DFT results

- TeSeO<sub>6</sub> in R-3: r²SCAN static relative permittivity 17
- Pb<sub>4</sub>Ta<sub>2</sub>O<sub>9</sub> in P6<sub>3</sub>/m: r2SCAN+rVV10 theoretical minimum direct energy gap 3.069 eV
- Rb2InBiI6 in R3, pressurized to 1 GPa: HSE06 theoretical E<sub>gap</sub> 1.3 eV
- Ga<sub>2</sub>SiTe in I-42d, +1% strain applied along the [001] axis: PBEsol (remark: without LO-TO splitting) highest optical phonon frequency at Γ 400 1/cm
- Ti3Pd in Cmcm: r2SCAN+SOC average volume per atom 16 Å^3/atom
- CsCa<sub>2</sub>TaO<sub>5</sub> in Immm: LDA average volume per atom 14 Å^3/atom
- ZrGaAl2 in Fmmm: vdW-DF2 electronic density of states near the Fermi level (within about 0.4 eV) 0.343 states/eV per atom
- SrSiTeO<sub>6</sub> in P-6c2: LDA mean electronic dielectric constant ε<sub>∞</sub> 3.341, static refractive index n(0) averaged over directions 1.828, double refraction (n<sub>e</sub> − n<sub>o</sub>) -0.145
- ZrTiMoN<sub>3</sub> in P312: optB86b-vdW electronic density of states near the Fermi level (within about 0.4 eV) 0.434 states/eV per atom
- SiO2 in P6322: TPSSh average volume per atom 16 Å^3/atom; vs expt.: SiO2 (P3221): volume 12.54 Å³/atom (diffraction)
- SbTeI in P3m1: r2SCAN+D3(BJ) a-axis lattice constant 4.264 Å, lattice parameter c 6.937 Å, ρ 5.720 g/cc, average nearest-neighbor distance ⟨d<sub>NN</sub>⟩ 3.054 Å, average distance between Sb and its 6 nearest neighbours 3.096 Å; vs expt.: SbTeI (orthorhombic): density 5.96 g/cm³ (X-ray density)
- GaO in I4/mmm: r²SCAN average volume per atom 14 Å^3/atom
- LiMnO<sub>2</sub> in P2/c: HLE16 net magnetization 0.0 μB/atom
- Mg<sub>3</sub>MoW<sub>2</sub>Rh<sub>6</sub> in Cmmm: r²SCAN average volume per atom 15 Å^3/atom
- Zr2InGa in P4/mmm: r2SCAN-L theoretical E<sub>gap</sub> 0.0 eV
- P<sub>2</sub>SSe<sub>2</sub> in C2/m: LDA ΔH<sub>f</sub> -0.1 eV per atom